First-principles data

Compound	Space group	Case	Method	Remark	Result	experiment
ScZr3O	No. 221	-	SOGGA11	-	near-Fermi-level density of states (DOS, window half-width ≈ 0.2 eV) 1.034 states/eV per atom	-
LiTlHfF6	P312	-	r2SCAN	without LO-TO splitting	highest-frequency Γ mode without LO–TO splitting 586 cm⁻¹	-
RhPdZnAl	No. 99	+3% axial strain in the [110] direction	HSE06	-	atomic volume 14 Å^3/atom	-
Zr2AgIn	No. 123	-	HISS	-	atomic volume 21 Å^3/atom	-
AlB2N3	P3m1	+1% uniaxial strain along [11-20]	PET-OMAD-S (machine-learned potential)	-	total energy per atom referenced to zero strain 1.132 meV/atom; stress along the uniaxial loading direction (positive for tension) 4.804 GPa	-
Zn7S6Se	No. 160	-	PET-OMAD-S+D3(BJ) (machine-learned potential)	-	ΔHf -0.8 eV per atom	-
Ca2Rh3Cu2B4	No. 69	-	r2SCAN	-	density 6.371 g/cm^3; ⟨dNN⟩ 2.258 Å; cell parameter a 5.425 Å; unit-cell parameter b 9.652 Å; unit cell dimension c 11.13 Å; average Cu-site bond length (4 nearest neighbors) 2.079 Å	-
SbF3	No. 40	under 1.5 GPa pressure	DD-RSH-CAM	doubtful: the step to a band edge, which was taken from another method's bands, may not hold here	computed energy band gap 7.4 eV	SbF3 (Ama2) at ambient pressure: optical gap 4.3 eV (UV-vis-NIR absorption edge)
ZrIrSb	No. 216	-	HSE06	-	atomic volume 21 Å^3/atom	-
chalcopyrite AgAlSe2	I-42d	at 1.5 GPa	r2SCAN	-	relative volume change -2.376 %	-
Pb2Si5C	No. 35	-	r2SCAN	-	ΔHf 0.5 eV per atom	-
Sc2Te2S	No. 15	-	WC	doubtful: it includes the strain energy of another functional's geometry	excess enthalpy over a mechanical mixture of C2/c Sc2S3 and C2/c Sc2Te3 53.22 meV/atom	-
NbMo2SiC4	No. 156	-	r2SCAN	-	atomic volume 12 Å^3/atom	-
SnPbAuBr7	No. 1	-	PBEsol	-	K0 15 GPa	-
SrPd4In	No. 216	-	PBEsol	-	electrical resistivity at 300 K 30 micro-ohm cm	-
In4Ga3N2As5	No. 160	-	PBEsol	without LO-TO splitting	highest-frequency Γ mode without LO–TO splitting 512 cm⁻¹	-